Simulation summary

Within r²SCAN+D3(BJ), Sr2BiTaO6 (C2/m) (remark: doubtful: it includes the strain energy of another functional's geometry) is found to have a heat of formation of -2.80 eV atom⁻¹.
BeO (I4/m) was studied in PBEsol, where its volume equals 8.0 Å³/atom. Measurements on BeO (P63mc) find a volume of 6.90 Å³/atom (diffraction).
Ni₂Ti (Cmcm, orthorhombic) (uniaxially strained by +2% along [010]) was studied in r²SCAN+rVV10, where its E(ε) − E(0) equals 2.355 meV/atom and its uniaxial stress σ (positive in tension) equals 3.191 GPa.
B2GaAl2N5 (I-4m2) was studied in PBEsol, where its Debye temperature from elastic constants equals 999.2 K.